Rb2VCl3F [Immm], +0.8% uniaxial strain along [001] | GGA-PBEsol (remark: not the ground state) | average volume per atom: 24.4 Å³/atom
RbLaIn₂Br₆ [R3] | HSEsol | computed band gap: 3.92 eV
POBr [P4/nmm] | r2SCAN+D3(BJ) | average volume per atom: 16.1 Å³/atom
Ca₃Ag₂Ge [P4/mmm] | HSE | DOS near E_F (about ±0.2 eV): 0.412 states/eV per atom
Sc₄ZrTi₃In₄ [C2/m] | HISS (remark: doubtful: the cell isn't fully relaxed) | average volume per atom: 21.6 Å³/atom
AgCuAl₂ [I4̄m2] | GGA-PBEsol | electrical resistivity at 300 K: 8.8 μΩ cm
rock-salt SrO [Fm-3m] | GGA-PBEsol (remark: without LO-TO splitting) | highest optical phonon frequency at Γ: 203 cm-1 [experiment: highest zone-centre phonon = 224.2 cm⁻¹ (TO mode)]
Zn₃In₂O₆ [R3m] | r²SCAN (remark: without LO-TO splitting) | highest optical phonon frequency at Γ: 714 cm-1